PBEsol gives monoclinic Co2GeAs(10-1) (P21/c) (spin polarisation off) a surface formation energy of 1.85 J m-2.

AMSET without the carriers' screening of phonons (r2SCAN's bands fitted to HSE06's, with spin-orbit coupling) gives gamma-Mg2GeO4 an AMSET-calculated hole mobility μh at 300 K of 13 cm² V⁻¹ s⁻¹, a maximum p-type power factor at 300 K from AMSET of 10.2 μW/(cm K²), an AMSET thermopower at 300 K for 10¹⁹ cm⁻³ hole doping of 492 uV/K, a peak p-type ZT at 300 K with an assumed lattice thermal conductivity of 0.28, an AMSET hole mobility along the second-best axis at 300 K of 13 cm² V⁻¹ s⁻¹ and an inverse hole lifetime due to polar phonons in the impurity-free crystal at 300 K of 46.6 per ps.

r2SCAN+rVV10 predicts that tetragonal InGe2Bi (I-42d) has a lowest Grüneisen coefficient of Brillouin-zone-centre vibrations with frequencies exceeding 50 cm⁻¹ of -0.58, a Gruneisen parameter of the highest-frequency Gamma-point phonon of 1.53, a pressure coefficient of the highest-frequency Raman mode of 6.94 cm⁻¹ per GPa, a frequency shift per unit pressure of the highest Gamma-point phonon of 6.94 cm⁻¹ per GPa, a highest Γ-point phonon frequency without LO–TO splitting of 221 cm-1 and a B (hydrostatic compression) of 49 GPa.

r2SCAN predicts that tetragonal Ba2CdGe2O7 (P-421m) has a max. principal κL (300 K, BTE, r2SCAN) of 1.39 W/m-K.

r2SCAN+rVV10 gives monoclinic As2TeSe2(401) (C2/m) a surface formation energy of 0.22 J m-2.

r2SCAN+U gives orthorhombic Ni3(AsO4)2(110) a surface formation energy of 1.22 J m-2.

PBEsol predicts that monoclinic La2Rh2Ge (C2/c) has a resistivity of a square wire of width 8 nm at 300 K of 125.0 μΩ·cm.

r2SCAN gives Sc2O3 (R-3c) an aa component of the lattice thermal conductivity tensor at 300 K (BTE with r2SCAN force constants) of 15.54 W/m-K, a BTE-calculated b-direction phonon thermal conductivity κph at 300 K in r2SCAN of 15.54 W/m-K, a κL,c(300 K) from DFT (r2SCAN) + phonon BTE of 15.53 W/m-K, a κ-weighted median phonon MFP (r2SCAN, BTE, 300 K) of 50.8 nm, an isotope-pure κph at T = 300 K, averaged over directions (BTE, r2SCAN) of 15.54 W/m-K and a proportion of heat-carrying phonon scattering due to four-phonon interactions in an r2SCAN BTE calculation at 300 K of 3.5 %. In experiments on Sc2O3 (Ia-3), the thermal conductivity is 16.5 W/(m K) (single crystal) and the thermal conductivity is 16.5 W/(m K) (295 K).

Meep, on r2SCAN with the gap of HSE06 gives cubic CaCu3Pt4O12 (Im-3) a wire-grid polarisation extinction ratio for 193 nm light of 29.3 dB and a transmission of the wire grid at 193 nm of 28 %.

HSE06 gives monoclinic Al2Si2O7 (C2/c) a HSE06 conduction-band complexity factor of 1, a HSE06 conduction-band effective mass in the light-mass direction of 0.44 m_0, a HSE06 conduction-band effective mass in the heavy-mass direction of 0.44 m_0, a minimum same-k energy spacing from the lowest conduction band to the next near the conduction band minimum in HSE06 of 2.14 eV, an assured Fermi surface complexity factor for electrons from HSE06 of 1 and an assured conduction-band density of states effective mass at the HSE06 level of 0.43 m_0.

r2SCAN gives orthorhombic In2AlN3 (Cmc21) a modulus of elasticity in shear of 77 GPa and an elastic modulus of 200 GPa.

r2SCAN gives tetragonal AgIn3P2Te2 (P-4m2) a modulus of elasticity in shear of 21 GPa and an elastic modulus of 55 GPa.

Meep, on r2SCAN+rVV10 gives tetragonal PrSbTe (P4/nmm) a wire-grid polarisation extinction ratio for 248 nm light of 33.1 dB and a transmission of the wire grid at 248 nm of 48 %.

time-dependent r2SCAN predicts that cubic Cs2TlRuF6 (Fm-3m) has a main peak position of the TDDFT energy-loss function of 22.3 eV.

HSE06 predicts that tetragonal Ag2BeSnSe4 (I-4) has a formation energy from the elements of -0.48 eV/atom.

r2SCAN+rVV10 gives monoclinic Y4Te3Se2S2 (C2/m) a bulk modulus B0 of 53 GPa.